First-principles data

According to HSE06 hybrid DFT, lithium bifluoride (R-3m) has a volume of 8.5 Å³/atom.
At the r2SCAN+U level, Cs5Tl2Mn2F11 (Amm2) shows a volume of 21.6 Å³/atom.
According to r2SCAN meta-GGA, KBa2IO6 (Fm-3m) has a volume of 16.1 Å³/atom.
According to r2SCAN+U+rVV10, MnPd2Cl6 (P-31m) has a volume of 22.1 Å³/atom.
According to r2SCAN meta-GGA, K2PtAs2 (Cmcm) has a volume of 30.2 Å³/atom.
Experiment gives Na2Cu4S3 (C2/m) a volume of 16.50 Å³/atom (diffraction). According to r2SCAN meta-GGA, Na2Cu4S3 (C2/m) has a volume of 16.3 Å³/atom.
Experimentally, InVO4 (Cmcm) has a volume of 13.53 Å³/atom (diffraction). At the r2SCAN meta-GGA level, InVO4 (I-4) shows a volume of 22.7 Å³/atom.
At the DFT (PBE) level, HoTa4C5 (I4/m) shows a volume of 11.8 Å³/atom.
At the r2SCAN+rVV10 level, Ca2SiSe4 (Fd-3m) shows a volume of 25.7 Å³/atom.
At the HSE06 hybrid DFT level, thorium nitride chloride (P4/nmm) shows a volume of 19.4 Å³/atom.
At the r2SCAN meta-GGA level, Na2Cu2ZnTe3 (P6_3mc) shows a volume of 25.2 Å³/atom.
According to r2SCAN+U, Ba6Cr5SiO16 (Imm2) has a volume of 15.0 Å³/atom.
At the r2SCAN+D3 level, CuNCl (P-3m1) shows a volume of 18.5 Å³/atom.
At the r2SCAN+rVV10 level, RbOsOF4 (C2/m) shows a volume of 14.6 Å³/atom.
At the r2SCAN meta-GGA level, TiPdSn (P6_3/mmc) shows a volume of 17.7 Å³/atom.
At the DFT (PBE) level, AgCrTeO6 (P312) shows a volume of 12.8 Å³/atom.
According to r2SCAN+U, Cs3Fe2W9O30 (P1) has a volume of 15.3 Å³/atom.
According to HSE06 hybrid DFT, CaPdF4 (I4/mcm) has a volume of 13.7 Å³/atom.
According to r2SCAN meta-GGA, SrCuCrS3 (Cmcm) has a volume of 18.7 Å³/atom.
According to r2SCAN+rVV10, lead chloride iodide (Pnma) has a volume of 30.1 Å³/atom.
According to r2SCAN+rVV10, CsSnIO6 (P312) has a volume of 18.1 Å³/atom.
According to r2SCAN meta-GGA, tau-Ta2Co21B6 has a volume of 9.8 Å³/atom.
According to r2SCAN meta-GGA, Zr5FeSn3 (P6_3/mcm) has a volume of 21.2 Å³/atom.
At the r2SCAN meta-GGA level, SrMnAsF (P4/nmm) shows a volume of 19.4 Å³/atom.